According to PBEsol, SnPb₂S₃ (P-3m1, no. 164) has a shear modulus (VRH average) of 33.36 GPa, a VRH-averaged elastic modulus E of 84.42 GPa, a C11 of 102.2 GPa, a C12 of 30.77 GPa, a C13 of 46.70 GPa and a C33 of 86.56 GPa. According to MACE-MPA-0 (machine-learned potential), HgAg₂GeTe₂Se₂ (C2, no. 5) has a shear modulus (VRH average) of 11.10 GPa, a VRH-averaged elastic modulus E of 30.14 GPa, a highest phonon frequency at q = 0 for the cell used in the calculation of 214.9 cm⁻¹, a Voigt-Reuss-Hill Poisson ratio ν_VRH of 0.357, a longitudinal wave velocity of the polycrystalline aggregate of 2.851 km s⁻¹ and a polycrystalline shear wave velocity of 1.343 km s⁻¹. At the optPBE-vdW level, RuFe₂Mn (I4/mmm, no. 139) shows a Debye temperature from elastic constants of 562.8 K. According to r²SCAN+D3(BJ)-ATM, ScLuLa₂O₆ (P2₁/c, no. 14) has a mean high-frequency relative permittivity of 4.496 and a static refractive index n(0) averaged over directions of 2.120. According to SCAN+rVV10, ordered HgSe₀.₂Te₀.₈ (Imm2, no. 44) has a cell volume per atom of 33 Å³/atom. At the MVS level, ordered Li₃As₀.₅P₀.₅ (P-3m1, no. 164) (2/2 SL) shows a hole conductivity effective mass (directional harmonic mean) of 0.599 mₑ. According to LDA+SOC, Ni₂Si (dinickel silicide) (P-62m, no. 189) has a density of electronic states g(E) within roughly 0.2 eV on either side of the Fermi level of 0.388 states/eV per atom. According to PET-OMAD-S (machine-learned potential), ordered NaAl₀.₅Ga₀.₅Se₂ (I-4, no. 82) has a Debye temperature from elastic constants of 188.1 K. At the SevenNet-0 (machine-learned potential) level, antifluorite Li2Te (Fm-3m) (-0.5% biaxial strain in the (001) plane) shows a cell volume per atom of 23 Å³/atom. Experimentally, unstrained Li2Te (Fm-3m) has a volume of 22.93 Å³/atom (diffraction). At the PET-OMat-S (machine-learned potential) level, ordered Hg₀.₅Zn₀.₅S₀.₅Se₀.₅ (P6₃mc, no. 186) shows an E_f of -0.4 eV per atom. According to LDA, YInAl2N4 (I-4) (remark: without LO-TO splitting) has an ω_max(Γ) of 692 cm⁻¹. According to HSEsol, Cu₂Ag (P6₃/mmc, no. 194) has a density of electronic states g(E) within roughly 0.2 eV on either side of the Fermi level of 0.224 states/eV per atom.